According to r²SCAN, Li₄Ti₁₁O₂₄ (space group #1) has a V/N of 10.8 Å³ per atom.
At the r²SCAN level, Co₈Si (space group #139) shows a V/N of 10.8 Å³ per atom.
At the r²SCAN level, ScTiO (space group #129) shows a V/N of 13.4 Å³ per atom.
According to r²SCAN, TiFeCoAl (space group #216) has a V/N of 11.9 Å³ per atom.
At the r²SCAN level, W15IrB16 (space group C2) shows a V/N of 10.3 Å³ per atom.
According to r2SCAN+rVV10, Ti₂AsPo₂ (space group #166) has a V/N of 24.4 Å³ per atom.
According to r²SCAN, Zr₄ON₄ (space group #12) has a V/N of 13.2 Å³ per atom.
Experiment gives Ag2SiO3 (P212121) a volume of 13.35 Å³/atom (diffraction). At the r2SCANh level, silver metasilicate (space group #19) shows a V/N of 13.4 Å³ per atom.
According to r²SCAN, SmPtSi (space group #109) has a V/N of 20.8 Å³ per atom.
At the r2SCAN+rVV10 level, anti-Th3P4-type Gd₄Sb₃ shows a V/N of 28.4 Å³ per atom.
According to r2SCAN+rVV10, Nb₅₄C (space group #123) (ISPIN = 1) has a V/N of 17.7 Å³ per atom.
According to HSE06+D3, CdPSe₂S (space group #12) has a V/N of 22.8 Å³ per atom.